monoclinic Ga₂Te₅ (C2/m); HSE06; calculated band-gap energy 0.81 eV [experiment: Ga2Te5 (I4/m): smallest direct gap = 1.36 eV (film, optical absorption corrected for scattering)]
monoclinic Mo₂O₅F₂ (Cm); r²SCAN+rVV10; calculated band-gap energy 0.89 eV
orthorhombic BeSiS₃ (C222); HSE06; calculated band-gap energy 3.25 eV
monoclinic Ga₂NiAg₂Te₅ (Cm); HSE06; calculated band-gap energy 0.00 eV
cubic MgGe₃Te₄ (Pm-3m); r²SCAN+rVV10; calculated band-gap energy 0.08 eV
tetragonal BeCdS₂ (I-42d); HSE06; calculated band-gap energy 3.56 eV
tetragonal Be₂₄Mg₆Se₂₅S₅ (P-4m2); HSE06; calculated band-gap energy 3.06 eV
monoclinic Rh₂BiAsTe₂ (P2₁); HSE06; calculated band-gap energy 0.50 eV
Cs2Hf3O6(O2) (P21/m); r²SCAN0; calculated band-gap energy 4.53 eV
monoclinic GeTe₂O₆ (P2₁/c); HSE06; calculated band-gap energy 5.27 eV
Na2Zn4W4SiO16F6 (C2/m), no spin; r²SCANh; calculated band-gap energy 4.43 eV
AgTaO3 (R-3c); HSE06; calculated band-gap energy 3.44 eV
monoclinic SnGeSi₄ (P2/m); HSE06; calculated band-gap energy 0.55 eV
Hf(CN2)2 (Pbcn), start: r²SCAN; GW (G₀W₀@r²SCAN); calculated band-gap energy 4.89 eV
orthorhombic ReK₂N₃ (Cmcm); G0W0 with spin-orbit coupling; calculated band-gap energy 1.84 eV
rhombohedral AlInAs₂ (R3m); HSE06; calculated band-gap energy 1.32 eV
tetragonal ZrGeO₄ (I4₁/a); HSE06; calculated band-gap energy 5.75 eV
tetragonal Al₄AgSb₃Te₂ (I-4m2); DD-r²SCANH with spin-orbit coupling; calculated band-gap energy 1.52 eV
Mg2SbN3 (Imm2); HSE06; calculated band-gap energy 2.04 eV
BeSiN2 (Pmc21); r²SCAN; calculated band-gap energy 5.68 eV
monoclinic BaS₈ (P2/c); HSE06; calculated band-gap energy 2.90 eV
rhombohedral Ba₆LaYB₆O₁₈ (R-3); HSE06; calculated band-gap energy 6.36 eV
cubic MgK₆Br₂Cl₆ (Fm-3m); r²SCAN; calculated band-gap energy 5.44 eV
trigonal SnInAsSe (P3m1); HSE06; calculated band-gap energy 0.47 eV